Formula & Symmetry & Case & Theory & Remark & Result & lab value \\
\hline
rhombohedral Nb$_4$Ti & R$\bar{3}$m & - & hybrid DFT (HSE06) & - & theoretical band gap 0.00 eV & - \\
tetragonal CoFe & - & - & hybrid DFT (HSE06) & - & net moment 2.49 μB/atom & Fe0.5Co0.5 (Pm-3m): saturation moment per atom 2.42 μB (magnetization) \\
cubic CdSr$_4$ & Pm$\bar{3}$m & - & DFT (r2SCAN) & - & energy of formation -0.03 eV/atom & - \\
trigonal BiBaAsO$_6$ & P312 & - & DFT (r2SCAN) & - & energy of formation -1.68 eV/atom & - \\
tetragonal CuTiHf & I4mm & - & DFT-PBEsol & - & density of states within about 0.2 eV of the Fermi level 0.596 states/eV per atom; mean Fermi velocity 3.302 10⁵ m/s; shear modulus (Hill average) 59.65 GPa; Young's modulus (Hill average) 155.7 GPa; elastic constant C11 211.4 GPa; elastic constant C12 79.73 GPa & - \\
rhombohedral PbMnO$_3$ & R$\bar{3}$ & - & hybrid DFT (HSE06) & doubtful: it relaxed to a cell whose proportions differ from the given one's by over 8% & theoretical band gap 3.12 eV & - \\
rhombohedral BaSbO$_3$ & R3 & - & r2SCAN+D4 & - & theoretical band gap 2.74 eV & BaSbO3 (breathing-distorted cubic perovskite, Fm-3m): smallest direct gap 2.54 eV (powder, 300 K, diffuse reflectance spectroscopy) \\
cubic NbAu$_3$Te$_4$ & P$\bar{4}$3m & - & DFT (r2SCAN) & - & energy of formation -0.30 eV/atom & - \\
hexagonal Al$_3$Pt$_2$Y & P6/mmm & - & DFT (LDA) & - & energy of formation -1.03 eV/atom & - \\
triclinic RbCs$_3$As$_4$H$_4$ & P1 & at 2 GPa & hybrid DFT (HSE06) & - & lattice constant a 6.407 Å; lattice constant b 7.296 Å; lattice constant c 7.303 Å; density 4.333 g/cm³; mean distance to the nearest neighbour 2.035 Å; shortest distance from Cs to its first shell of neighbours 3.011 Å & - \\
hexagonal CuNi & P$\bar{6}$m2 & on the lattice of PdCu & DFT-PBEsol & - & density of states within about 0.2 eV of the Fermi level 1.310 states/eV per atom; mean Fermi velocity 2.355 10⁵ m/s; spin polarisation near the Fermi level -51.30 %; largest spin moment on one atom 0.304 μB; Drude plasma energy (mean over directions) 4.733 eV; Drude plasma energy (in the basal plane) 5.043 eV & - \\
rhombohedral SnAg$_2$GeBr$_6$ & R3 & -4.5% uniaxial strain along [0001] & PET-MAD-S 1.6+D3(BJ) (machine-learned potential) & - & volume 30.4 Å³/atom & - \\
hexagonal SnAuZr$_4$C$_2$ & P$\bar{6}$m2 & - & DFT (r2SCAN) & doubtful: the average over energy may be far from the value at the Fermi level itself, and can even change the other way & density of states within about 0.2 eV of the Fermi level 0.597 states/eV per atom & - \\
monoclinic AlTl$_4$Ir$_4$B & C2/m & - & vdW-DF-cx & - & energy of formation 0.07 eV/atom & - \\
L12 AlNi$_3$ & - & +3.6% biaxial strain in the (110) plane, other dimensions held & DFT-PBEsol & - & theoretical band gap 0.00 eV & unstrained AlNi3 (Cu3Au type, Pm-3m): band gap 0 eV (a metal, no gap) \\
cubic Co$_4$MnEr & F$\bar{4}$3m & - & SevenNet-0 (machine-learned potential) & - & energy of formation -0.09 eV/atom & - \\
tetragonal SnMn$_4$Sr$_4$Ge$_3$ & I4mm & - & DFT-PBEsol & not the ground state & net moment 1.15 μB/atom & - \\
tetragonal AlGa$_2$ZnBa & I$\bar{4}$m2 & +1% uniaxial strain along [001] & DFT (r2SCAN) & - & lowest optical phonon at the zone centre (negative if imaginary) 75.86 cm⁻¹ & - \\
rhombohedral Al$_3$B$_2$P$_3$As$_2$ & R3m & - & DFT (r2SCAN) & without LO-TO splitting & top optical phonon 743 cm-1 & - \\
tetragonal Sc$_2$Sr$_3$O$_5$Te & P4/mmm & - & DFT (r2SCAN) & doubtful: two programs disagree under PBEsol & birefringence (extraordinary less ordinary index) -0.014 & - \\
HgZn3STe3 & P3m1 & - & hybrid DFT (HSE06) & - & volume 28.2 Å³/atom & - \\
orthorhombic Pb$_2$Y & Cmcm & +1.5% biaxial strain in the (100) plane & DFT-PBEsol & - & energy relative to the unstrained cell 3.531 meV/atom; mean in-plane stress, positive in tension 1.328 GPa & - \\
tetragonal CrMoN & P4/nmm & - & DFT-PBEsol & - & energy of formation -0.38 eV/atom & - \\
orthorhombic BiBa$_4$AsO$_8$ & Cmmm & -0.75% uniaxial strain along [100] & hybrid DFT (HSE06) & without LO-TO splitting & top optical phonon 699 cm-1 & - \\